Simulation summary

crystal; space group; system; functional; remark; result; measured
GaAlO₃; R3c, no. 161; neutral Al antisite on the Ga site (AlGa), calculated in a cell of 40 atoms; HSE06@PBE; -; "computed max. energy gap near EF 5.817 eV; computed energy gap between occupied and unoccupied states 5.817 eV"; GaAlO3 (alloy, R-3c): band gap = 6.45 eV (film, XPS energy-loss onset)
CoPt3Ni2; P4/mmm; (110) surface, 7.5 Å film; DFT (LDA); -; computed bandgap 0.00 eV; -
SnSi₅Ge₆; Pmm2, no. 25; neutral Si vacancy defect (VSi) (site 3 of 3), 24-atom supercell, elemental reference states; DFT-PBEsol; -; formation energy E_f 2.49 eV; -
HfSiC2; R3m; (11-20) surface, 9.8 Å film; DFT-PBE; -; electron affinity 2.88 eV; -
CuGaSeTe; Cc; -; DFT-PBE; -; formation energy per atom -0.38 eV atom⁻¹; -
CsCl-type BeCo; -; -; DFT (LDA); -; "near-Fermi-level density of states (DOS, window half-width ≈ 0.2 eV) 1.058 states/eV per atom; mean magnitude of the group velocity on the Fermi surface 3.256 10⁵ m/s; spin polarisation in the vicinity of the Fermi level -28.96 %; max. atomic spin moment ms 0.238 μ_B"; -
In2PAs; R3m; -; hybrid DFT (HSE06); -; computed minimum direct band gap 0.586 eV; -
Li₂GeO₃; Cmc2₁, no. 36; (100)-oriented surface, slab thickness = 9.7 Å; LAK; -; ionization energy 6.56 eV; -
L12 AlFe₃; Pm-3m, no. 221; -; DFT-PBEsol; -; computed bandgap 0.00 eV; AlFe3 (Fm-3m): band gap = 0 eV (metallic, no gap)
Ta₅NbN₆; P-62m, no. 189; (10-10)-oriented surface, slab thickness = 9.0 Å; MACE-MPA-0 (machine-learned potential); -; specific surface energy 2.38 J m-2; -
ZrWCB; R3m, no. 160; neutral Zr vacancy defect (VZr), 28-atom supercell, elemental reference states; PET-OMat-S (machine-learned potential); -; formation energy E_f 5.74 eV; -
PbBi; P4/mmm, no. 123; (110)-oriented surface, slab thickness = 12.5 Å; PW91; -; electron work function 3.92 eV; -
beta-tin Si; -; -; DFT-PBE; -; mean atomic volume 15.4 Å³/atom; Si (Fd-3m): volume = 20.02 Å³/atom (300 K, diffraction)
Ge₂Si₅; R3m, no. 160; Al substituting for Si (AlSi) (site 4 of 10), 1-in-30 replacement; DFT-PBEsol; -; computed energy gap between occupied and unoccupied states 0.000 eV; -
ScAuGe; F-43m; -; DFT-PBEsol; -; bulk modulus B 109 GPa; -
Ag₂LiZn; P4/mmm, no. 123; -; DFT (LDA); doubtful; near-Fermi-level density of states (DOS, window half-width ≈ 0.4 eV) 0.316 states/eV per atom; -
CuGaBr₄; P2/m, no. 10; -; PBE+D3(BJ); -; "a-axis lattice constant 6.098 Å; b-axis lattice constant 3.755 Å; cell parameter along the c axis 6.473 Å; crystallographic density Dx 5.074 g/cm^3; mean NN distance 2.564 Å; conventional-cell β 90.43 degrees"; -
Ca4PAsI2; C2/m; (010) surface, 8.7 Å film; DFT (LDA); doubtful: it includes the strain energy of another functional's geometry; specific surface energy 0.84 J m-2; -
WVN₂; P6₃/mmc, no. 194; neutral interstitial B atom (Bᵢ), 32-atom supercell, elemental reference states; SevenNet-l3i5 (machine-learned potential); -; formation energy E_f 2.59 eV; -
ScZnInO₄; R3m, no. 160; neutral O self-interstitial (Oᵢ), in-plane strain: +3% biaxial, plane: (0001), cell size: 28 atoms, μi = μi(pure element); SevenNet-l3i5 (machine-learned potential); -; formation energy E_f 1.14 eV; -
alpha-PbO; P4/nmm; sheet, 3 layers; rev-vdW-DF2; -; computed bandgap 1.71 eV; bulk PbO (tetragonal alpha-PbO, P4/nmm): band gap = 1.9 eV (optical measurement)
B1 LaAs; -; -; PW91; doubtful: it includes the strain energy of another functional's geometry; formation energy per atom -1.58 eV atom⁻¹; formation enthalpy = -73 kcal/mol (NaCl structure)
CdHgBe₂S₄; P3m1, no. 156; (11-20)-oriented surface, slab thickness = 5.6 Å; DFT-PBEsol; -; "mean NN distance 2.198 Å; z_max − z_min of the slab's atomic positions 4.499 Å; separation of the closest pair of atoms 2.011 Å"; -
NaLiNb₂O₆; R3, no. 146; neutral Li vacancy defect (VLi), calculated in a cell of 40 atoms; DFT-PBEsol; -; "net spin magnetization integrated over the cell 0.971 μ_B; max. atomic spin moment ms 0.071 μ_B"; -
Ru₂WN₃; P3m1, no. 156; neutral Ru vacancy defect (VRu) (site 1 of 4), calculated in a cell of 48 atoms; DFT (r2SCAN); -; near-Fermi-level density of states (DOS, window half-width ≈ 0.4 eV) 0.504 states/eV per atom; -
rutile TiO2; P42/mnm; -; rSCAN; doubtful: it includes the strain energy of another functional's geometry; formation energy per atom -3.38 eV atom⁻¹; formation enthalpy = -218 kcal/mol, or -3.15 eV/atom (rutile)
W4S7Te; P3m1; Bi substituting for W (site 2 of 4), 25% Bi; PBE+D3(BJ); -; "a-axis lattice constant 3.291 Å; cell parameter along the c axis 25.08 Å; average bond length at the dopant site (6 nearest neighbors) 2.701 Å; volume change per atom 8.183 %"; -
BP; P6₃/mmc, no. 194; sheet, 2-layer-thick film; MS2; doubtful: the k-points may have missed a band edge, or a crossing of bands; ionization energy 5.29 eV; -
ScInGeSiO7; P1; -; SevenNet-0+D3(BJ) (machine-learned potential); -; "shear modulus (VRH average) 51.85 GPa; polycrystalline Young's modulus (Hill) 138.2 GPa; highest phonon frequency at q = 0 for the cell used in the calculation 1044 1/cm; formation energy referenced to the Cm phases of In₂GeSiO₇ and Sc₂GeSiO₇ 3.655 meV/atom; VRH Poisson's ratio 0.333; speed of sound (longitudinal, polycrystalline) 6.768 km/s"; -
zinc blende AlN; -; -; MS2; -; mean atomic volume 10.4 Å³/atom; AlN (P63mc): volume = 10.43 Å³/atom (diffraction)
3R-MoSe₂; R3m, no. 160; sheet, 1-layer slab; r2SCAN+rVV10; -; ionization energy 5.53 eV; -
RuSbS; P2₁/c, no. 14; (001)-oriented surface, slab thickness = 5.7 Å; hybrid DFT (HSE06); -; computed bandgap 0.00 eV; -